Computed values

Calculations on α-PbF2 (Pnma, #62) with SevenNet-0 (machine-learned potential) yield a cell volume per atom of 16.8 Å3/atom. In experiments on it, the volume is 15.91 Å³/atom (diffraction).